HSE06@PBE predicts that a two-dimensional (2D) nanosheet of Sb$_4$Se$_3$Te$_3$ has a theoretical band gap E$_g$ of 1.0 eV.
TPSS predicts that C$_5$Ge$_4$Si$_5$ (Cm, monoclinic) has a theoretical band gap E$_g$ of 0.0 eV.
LDA predicts that AlCr$_2$NbSe$_6$ (R3, rhombohedral) has a theoretical band gap E$_g$ of 0.0 eV.
GGA-PBEsol gives Ge$_2$Si$_4$W$_3$ (C2/m, monoclinic) (+1.5% shear strain between [001] and [010]) a theoretical band gap E$_g$ of 0.0 eV.
r²SCAN gives a sheet of BiSbSe3 (+1.2% biaxial strain in its plane) a theoretical band gap E$_g$ of 0.8 eV.
GGA-PBE predicts that MgSnP2 (I-42d) has a theoretical band gap E$_g$ of 1.2 eV.
GW (G0W0 from PBE) gives silica (Fd$\bar{3}$m, cubic) a theoretical band gap E$_g$ of 8.4 eV. In experiments on SiO2 (amorphous, fused silica), the band gap is 9.0 eV (298 K).
HSE06@PBE gives As$_2$Br$_2$HgIn$_2$ (C2, monoclinic) (+1.12% shear strain between [001] and [010]) a theoretical band gap E$_g$ of 1.8 eV.
HSE06@PBE predicts that AgGaO$_4$Zn$_2$ (P2/m, monoclinic) (+2.4% uniaxial strain along [001]) has a theoretical band gap E$_g$ of 1.8 eV.
r²SCAN gives GeS$_6$SiSn (Cc, monoclinic) (at 2 GPa) a theoretical band gap E$_g$ of 2.0 eV.
GGA-PBE predicts that half-Heusler BiCoZr has a theoretical band gap E$_g$ of 1.0 eV.
PBE0 predicts that magnesium titanate (R3m, rhombohedral) has a theoretical band gap E$_g$ of 4.4 eV. Experimentally, MgTiO3 (R-3) has a band gap of 3.7 eV (298 K).
HSE gives Br$_6$CaPd (R$\bar{3}$, rhombohedral) a theoretical band gap E$_g$ of 1.6 eV.
GW (G0W0 from PBEsol) gives KLaTi2O6 (I-42m) (+2% uniaxial strain along [001]) a theoretical band gap E$_g$ of 3.5 eV.
HSE gives NbO$_8$TaY$_2$ (C2, monoclinic) (-0.75% uniaxial strain along [001]) a theoretical band gap E$_g$ of 5.2 eV.
LDA gives AsCl$_2$Fe$_4$P (P4mm, tetragonal) (+3% biaxial strain in the (001) plane) a theoretical band gap E$_g$ of 0.0 eV.
revTPSS gives B$_2$Nb$_2$Ta (P4/mbm, tetragonal) a theoretical band gap E$_g$ of 0.0 eV.
r²SCAN predicts that Al$_2$LaO$_6$Sc (Imm2, orthorhombic) has a theoretical band gap E$_g$ of 4.2 eV.
HSE06@PBE gives CdSSeZn (P3m1, trigonal) (+1% biaxial strain in the (0001) plane) a theoretical band gap E$_g$ of 2.0 eV. Experiment gives Cd0.5Zn0.5S0.5Se0.5 (wurtzite, P63mc) a band gap of 2.43 eV (film, 300 K, optical transmission).
GGA-PBEsol predicts that HgMn$_3$Te$_4$ (P$\bar{3}$m1, trigonal) (spins ferromagnetic) has a theoretical band gap E$_g$ of 0.0 eV.
HSE06@PBE predicts that CdMgSe$_4$Zn$_2$ (P3m1, trigonal) has a theoretical band gap E$_g$ of 2.0 eV.
GGA-PBEsol predicts that Mo$_4$S$_5$Se$_3$ (Pm, monoclinic) has a theoretical band gap E$_g$ of 0.7 eV.
GGA-PBE predicts that BaTiO3 (Amm2) has a theoretical band gap E$_g$ of 2.4 eV. In the lab, BaTiO3 (perovskite, P4mm) shows a band gap of 3.3 eV (approximate).
GGA-PBEsol gives 1T-tantalum diselenide (+2% biaxial strain in the (0001) plane) a theoretical band gap E$_g$ of 0.0 eV. When unstrained TaSe2 (phase not stated) is measured, the band gap is 0 eV (a metal, no gap).